Calculated properties

When rocksalt rubidium iodide [Fm-3m] is calculated with r2SCAN+D4, the V/N is 49.9 Å³ per atom. Experimentally, RbI (Fm-3m) has a volume of 49.47 Å³/atom (diffraction).
When EuIn2As2 [P63/mmc] is calculated with PBE+D3, the V/N is 27.3 Å³ per atom. Measurements on it find a volume of 27.42 Å³/atom (90 K, diffraction).
When SnTl<sub>2</sub>S<sub>3</sub> [C2/m] is calculated with r2SCAN meta-GGA, the V/N is 28.3 Å³ per atom. Experiment gives it a volume of 27.15 Å³/atom (diffraction).
We ran HSEsol on Ba2TbNbO6 [I4/m] and found that its V/N is 14.7 Å³ per atom. As measured, it has a volume of 15.19 Å³/atom (diffraction).
We ran BLYP on BaV<sub>2</sub>O<sub>6</sub>·H<sub>2</sub>O [P2<sub>1</sub>2<sub>1</sub>2<sub>1</sub>] (remark: it relaxed far from the starting structure) and found that its V/N is 15.6 Å³ per atom.
When TiB [Pnma] is calculated with HSE06 hybrid DFT, the V/N is 10.4 Å³ per atom. In the lab, it shows a volume of 10.67 Å³/atom (diffraction).
When B1 praseodymium monoarsenide is calculated with RPBE, the V/N is 29.0 Å³ per atom. Experiment gives it a volume of 26.96 Å³/atom (diffraction).
We ran r2SCANh on γ-trigermanium tetranitride and found that its V/N is 9.8 Å³ per atom.
We ran PBE0 on Pb7O4(BO3)Br3 [C2/c] and found that its V/N is 22.3 Å³ per atom. In experiments on Pb7O4(BO3)Br3 (C2/c), the volume is 21.17 Å³/atom (293 K, diffraction).
We ran r2SCAN+rVV10 on Na2ZnGe2Se6 [I4/mcm] and found that its V/N is 25.5 Å³ per atom. When it is measured, the volume is 25.62 Å³/atom (293 K, diffraction).
When Ti<sub>4</sub>Sm<sub>2</sub>BaO<sub>12</sub> [Pm] is calculated with PBE+D3, the V/N is 12.2 Å³ per atom.
When monazite-type strontium selenate is calculated with r2SCAN0, the V/N is 14.3 Å³ per atom. Measurements on SrSeO4 (P21/c) find a volume of 14.52 Å³/atom (diffraction).
We ran r2SCAN meta-GGA on defect stannite In<sub>2</sub>HgTe<sub>4</sub> and found that its V/N is 36.0 Å³ per atom. Measurements on In2HgTe4 (I-4) find a volume of 33.81 Å³/atom (diffraction).
When tetradymite-type Sb2Te2Se [R-3m] is calculated with r2SCAN+rVV10, the V/N is 31.1 Å³ per atom. Experiment gives Sb2Te2Se (R-3m) a volume of 30.32 Å³/atom (302 K, diffraction).
We ran r2SCAN0 on skutterudite Ru<sub>4</sub>LaP<sub>12</sub> and found that its V/N is 15.2 Å³ per atom.
When low-temperature germanium disulphide [Fdd2] is calculated with DFT (PBE) (remark: it relaxed far from the starting structure), the V/N is 29.7 Å³ per atom. In experiments on it, the volume is 24.82 Å³/atom (diffraction).
We ran revTPSS on Tl<sub>6</sub>SI<sub>4</sub> [P4/mnc] and found that its V/N is 37.7 Å³ per atom. Experiment gives it a volume of 36.69 Å³/atom (293 K, diffraction).
We ran r2SCAN+rVV10 on cubic CoSe2 [Pa-3] and found that its V/N is 16.7 Å³ per atom. As measured, it has a volume of 16.76 Å³/atom (diffraction).
When chalcopyrite ZnSiP2 [I-42d] is calculated with optB86b-vdW, the V/N is 19.1 Å³ per atom.
When chromium(III) oxide chloride (CrOCl) [Pmmn] is calculated with B3LYP (remark: it relaxed far from the starting structure), the V/N is 24.5 Å³ per atom.
We ran optB88-vdW on KSb [P2<sub>1</sub>/c] and found that its V/N is 37.8 Å³ per atom. Experiment gives it a volume of 37.95 Å³/atom (diffraction).
We ran revPBE+D3 on tetragonal CsAuBr3 perovskite and found that its V/N is 34.7 Å³ per atom.
We ran PBE+D3 on rhombohedral potassium iodate and found that its V/N is 17.7 Å³ per atom. When KIO3 (P1) is measured, the volume is 17.78 Å³/atom (diffraction).
We ran revPBE on jeppeite (potassium hexatitanate) and found that its V/N is 13.3 Å³ per atom. Experimentally, K2Ti6O13 (C2/m) has a volume of 12.73 Å³/atom (diffraction).